{"compound": "Cd2SeTe", "space_group": "P3m1", "system": "(11-20) slab, thickness t = 6.8 Å", "method": "HSE06 hybrid DFT", "electron affinity χ [eV]": 3.71}
{"compound": "Ga2InAs3", "space_group": "P3m1", "system": "(11-20) slab, thickness t = 4.2 Å", "method": "vdW-DF-cx", "electron affinity χ [eV]": 3.58}
{"compound": "lead selenide", "space_group": "Cmcm", "system": "nanosheet, 2L", "method": "WC", "electron affinity χ [eV]": 3.45, "experiment": "PbSe (Fm-3m): electron affinity 4.2 eV"}
{"compound": "rock-salt strontium selenide", "space_group": "Fm-3m", "system": "(110) slab, thickness t = 11.0 Å", "method": "HSE06@PBE", "electron affinity χ [eV]": 2.04, "experiment": "SrSe (Fm-3m): electron affinity 1.77 eV (temperature dependence of conductivity and thermionic emission)"}
{"compound": "MoWS2Se2", "space_group": "Cm", "system": "nanosheet, number of layers: 1", "method": "HSE06@PBE", "electron affinity χ [eV]": 3.58}
{"compound": "wurtzite GaN", "space_group": "P63mc", "system": "(10-10) surface, 13.8 Å film", "method": "DFT (PBE)", "electron affinity χ [eV]": 3.96, "experiment": "electron affinity 4.06 eV ((10-10) face, scanning tunnelling spectroscopy in vacuum)"}
{"compound": "Na2ThF6", "space_group": "P-62m", "system": "(10-10) surface, 10.4 Å film", "method": "HSE06 hybrid DFT", "electron affinity χ [eV]": 0.88}
{"compound": "PtSnS2Se2", "space_group": "Pm", "system": "nanosheet, number of layers: 1", "method": "PBE+D3(BJ)", "remark": "doubtful", "electron affinity χ [eV]": 4.52}
{"compound": "monoclinic hafnium oxide", "system": "(001) slab, thickness t = 7.8 Å", "method": "HSE06 hybrid DFT", "electron affinity χ [eV]": 2.45, "experiment": "HfO2 (phase not stated): electron affinity 2.5 eV"}
{"compound": "GeSiO4", "space_group": "Cmmm", "system": "(100) slab, thickness t = 12.1 Å", "method": "PBE+D3(BJ)", "electron affinity χ [eV]": 5.15}
{"compound": "GaAl2N3", "space_group": "Cmc21", "system": "(100) surface, 14.1 Å film", "method": "RPBE", "electron affinity χ [eV]": 2.77}
{"compound": "Sb3GaSeS3Te2", "space_group": "Cm", "system": "sheet, 1 layer", "method": "HSE06@PBE", "remark": "doubtful", "electron affinity χ [eV]": 4.91}
{"compound": "tetragonal YOF", "space_group": "P4/nmm", "system": "(100) surface, 5.7 Å film", "method": "DFT (PBEsol)", "electron affinity χ [eV]": 1.30}
{"compound": "hafnium germanate", "space_group": "Cmmm", "system": "(100) slab, thickness t = 6.5 Å", "method": "DFT-LDA", "electron affinity χ [eV]": 6.56}
{"compound": "indium monotelluride", "system": "antimony atom occupying a tellurium lattice site in a sheet, substitution level 1/18", "method": "r2SCAN meta-GGA", "electron affinity χ [eV]": 5.13}
{"compound": "wurtzite gallium phosphide", "space_group": "P63mc", "system": "(10-10) slab, thickness t = 13.3 Å", "method": "PBE+D3", "electron affinity χ [eV]": 3.70, "experiment": "GaP (cubic, F-43m): electron affinity 4 eV"}
{"compound": "wurtzite gallium antimonide", "space_group": "P63mc", "system": "(10-10) slab, thickness t = 7.5 Å", "method": "r2SCAN meta-GGA", "electron affinity χ [eV]": 4.00, "experiment": "GaSb (zincblende, F-43m): electron affinity 4.03 eV (300 K)"}
{"compound": "rock-salt PbTe", "space_group": "Fm-3m", "system": "(110) surface, 9.1 Å film", "method": "HSE06@PBE", "electron affinity χ [eV]": 3.66, "experiment": "PbTe (Fm-3m): electron affinity 4.7 eV"}
{"compound": "2H-WSSe", "space_group": "P63mc", "system": "sheet, 1 layer", "method": "DFT (PBE)", "remark": "doubtful", "electron affinity χ [eV]": 4.08}
{"compound": "Ge2SSe", "space_group": "P21/m", "system": "nanosheet, 2L", "method": "DFT-LDA", "electron affinity χ [eV]": 3.74}
{"compound": "orthorhombic CaZrO3", "space_group": "Pnma", "system": "(100) surface, 5.8 Å film", "method": "DFT (PBE)", "electron affinity χ [eV]": 2.09}
{"compound": "NbTaO5", "space_group": "Cm", "system": "(010) slab, thickness t = 9.6 Å", "method": "AM05", "electron affinity χ [eV]": 3.94}
{"compound": "zinc-blende indium antimonide", "space_group": "F-43m", "system": "(110) slab, thickness t = 18.8 Å", "method": "r2SCAN meta-GGA", "electron affinity χ [eV]": 4.21, "experiment": "electron affinity 4.59 eV (single crystal, (110) face, photoelectric threshold minus gap)"}
{"compound": "GaInPSb", "space_group": "P3m1", "system": "(11-20) slab, thickness t = 6.3 Å", "method": "r2SCAN meta-GGA", "electron affinity χ [eV]": 4.40}
{"compound": "Al3Ga2As4Sb", "space_group": "R3m", "system": "(11-20) slab, thickness t = 6.2 Å", "method": "optB88-vdW", "electron affinity χ [eV]": 4.93}
{"compound": "lithium niobate", "system": "slab model of the (10-11) surface, roughly 9 Å in thickness, outermost O sites occupied by Se", "method": "HSE06@PBE", "electron affinity χ [eV]": 3.85}
{"compound": "2H-tungsten disulfide", "space_group": "P63/mmc", "system": "nanosheet, 2L", "method": "HSE06@PBE", "electron affinity χ [eV]": 3.54, "experiment": "WS2 (R3m): electron affinity 3.62 eV (film, 1 layer, inverse photoemission with UPS)"}
{"compound": "CdSnAs2", "space_group": "R-3m", "system": "(11-20) surface, 4.0 Å film", "method": "RPBE", "electron affinity χ [eV]": 3.74, "experiment": "CdSnAs2 (I-42d): electron affinity 4.9 eV"}
{"compound": "PbCdSeTe", "space_group": "R3m", "system": "(11-20) surface, 8.5 Å film", "method": "rev-vdW-DF2", "electron affinity χ [eV]": 4.01}
{"compound": "NbS2Cl2", "space_group": "C2/m", "system": "nanosheet, number of layers: 1", "method": "DFT-LDA", "electron affinity χ [eV]": 4.26}
{"compound": "InBP2", "space_group": "R3m", "system": "(11-20) surface, 7.4 Å film", "method": "rev-vdW-DF2", "electron affinity χ [eV]": 4.55}
{"compound": "Al3Ga2P2As3", "space_group": "Imm2", "system": "(100) slab, thickness t = 8.0 Å", "method": "HSE06+D3(BJ)", "electron affinity χ [eV]": 3.92}